At the DFT-r2SCAN level, tetragonal LaSb4Sc4Y3 (I4mm) shows a volumetric mass density of 5.609 g/cm^3, an average distance from each atom to its closest neighbor of 3.092 Å, a lattice parameter a of 6.201 Å, a c-axis length of 16.52 Å, an average distance between Y and its 5 nearest neighbours of 3.193 Å and an average distance between La and its 5 nearest neighbours of 3.204 Å.

At the PBEsol+D3(BJ) level, fluorite-type strontium chloride (-2.4% axial strain in the [110] direction) shows a strain energy of 1.773 meV per atom and an axial stress under uniaxial loading (tensile positive) of -0.826 GPa.

At the DFT-PBEsol level, rhombohedral Cu5Ge (R32) ((0001) in-plane biaxial strain of +1.6%) (remark: without LO-TO splitting) shows a highest Γ-point phonon frequency of 249 1/cm.

According to DFT-PBEsol, tetragonal AgSc4Zr (P4/mmm) has a heat of formation of -0.07 eV/atom.

At the DFT-PBEsol level, MgSiSe3 (R-3) shows an atomic volume of 21.0 Å^3/atom.

According to DFT-HSE06, InBNP (P3m1) (at 2.5 GPa) has a lattice parameter a of 3.327 Å, a c-axis length of 5.641 Å, a volumetric mass density of 5.238 g/cm^3, an average distance from each atom to its closest neighbor of 1.808 Å, a shortest B nearest-neighbour distance of 1.531 Å and a maximum distance from B to its first-shell neighbors of 1.531 Å.

At the DFT-HSE06 level, tetragonal ordered Cd0.8Zn0.2S (I-4m2) shows a calculated E_g^dir of 2.233 eV.

At the DFT-r2SCAN level, rhombohedral I6KRb2Y (R-3) shows an atomic volume of 49.2 Å^3/atom.

When Mg2GeO4 (Fd-3m) at ambient pressure is measured, the refractive index is 1.769 (powder, at 589 nm, grain immersion in white light). At the N12 level, orthorhombic magnesium orthogermanate (Cmc2_1) (at 5 gigapascals) shows an average electronic part of the relative permittivity of 3.425 and a long-wavelength index of refraction (isotropic average) of 1.851.

According to LAK, monoclinic Bi3CuO6 (P2/m) (remark: doubtful: it includes the strain energy of another functional's geometry) has a heat of formation of -1.17 eV/atom.

According to MACE-MPA-0 (machine-learned potential), tetragonal Ag5Hf (P4/mmm) has a minimum optical phonon frequency ω_min at the Γ point (imaginary modes negative) of 53.29 1/cm.

At the optB88-vdW level, trigonal AgAu2Sn2 (P-3m1) shows a heat of formation of -0.02 eV/atom.

According to MGGAC, B27 titanium monosilicide (biaxially strained by +1% in the (001) plane, cell otherwise fixed) has a N(E) within ~0.2 eV of E_F of 0.267 states/eV per atom.

According to DFT-PBEsol, monoclinic ordered Al0.25In0.75P0.75Sb0.25 (Pm) (+2.4% strain along the [100] axis, no transverse cell relaxation) has a strain energy of 4.103 meV per atom and an axial stress under uniaxial loading (tensile positive) of 2.031 GPa.

According to r2SCAN+rVV10, cubic IrMgTiZn (F-43m) has a N(E) within ~0.2 eV of E_F of 0.708 states/eV per atom and a mean Fermi velocity ⟨v_F⟩ of 3.426 10⁵ m/s.

When Li3Sb (Fm-3m) is measured, the volume is 17.64 Å³/atom (diffraction). According to PET-OMat-S+D3(BJ) (machine-learned potential), β-lithium antimonide has an atomic volume of 16.0 Å^3/atom.

At the vdW-DF2 level, tetragonal GeZr2 (P4/nmm) shows an atomic volume of 21.6 Å^3/atom.

According to BEEF-vdW, trigonal Al2BGa3P6 (P3m1) has a heat of formation of -0.36 eV/atom.

According to DFT-r2SCAN, tetragonal GeSi3TaW (P4mm) has a heat of formation of -0.24 eV/atom.

At the DFT-PBEsol level, cubic F2H8NP (F-43m) (remark: doubtful: the cell and its end members may not have kept one structure) shows an enthalpy of mixing ΔH_mix from the P-43m end members H4NF and H4PF of 29.35 meV per atom.

According to DFT-r2SCAN, tetragonal ordered HfSb0.5As0.5Bi (P4mm) has a volumetric mass density of 10.74 g/cm^3, an average distance from each atom to its closest neighbor of 2.866 Å, an average distance between As and its 5 nearest neighbours of 3.001 Å and an average distance between Sb and its 5 nearest neighbours of 3.001 Å.

At the r2SCAN+rVV10 level, CaPbCdO2Cl2 (Cm) shows a heat of formation of -1.96 eV/atom.

At the PET-OMat-S (machine-learned potential) level, Li4Cl3Br (Pm-3m) (+2.4% biaxial strain in the (001) plane) shows an atomic volume of 18.6 Å^3/atom.

According to r2SCAN+rVV10, Zr4N (Cmmm) has a heat of formation of -0.83 eV/atom.

At the AM05 level, cubic LiRhSiTi (F-43m) shows a heat of formation of -0.83 eV/atom.

At the DFT-r2SCAN level, rhombohedral B2BaHfO6 (R-3) (+2% axial strain in the [11-20] direction) shows a strain energy of 3.033 meV per atom and an axial stress under uniaxial loading (tensile positive) of 3.800 GPa.

At the DFT-r2SCAN level, cubic sodium thioantimonate (P-43m) shows a heat of formation of -0.89 eV/atom.

At the DFT-PBEsol level, trigonal Br6CdCsIn (P312) shows an incompressibility of 14 GPa.

At the BEEF-vdW level, tetragonal AgCuZr (I4mm) (remark: without LO-TO splitting) shows a highest Γ-point phonon frequency of 198 1/cm.

According to PET-OMAD-S (machine-learned potential), MoAl5 (Amm2) has an incompressibility of 110 GPa.

According to DFT-r2SCAN, orthorhombic ordered SnSe0.25Te0.75 (Pmmm) (lattice parameters set to Pb4SeTe3 values) has an average distance from each atom to its closest neighbor of 3.190 Å and a mean Sn-site bond distance (CN = 6) of 3.226 Å.

According to r2SCAN+SOC, hexagonal Cu3Ir2Pt (P-6m2) ((0001) in-plane biaxial strain of +2.25%) has an atomic volume of 13.7 Å^3/atom.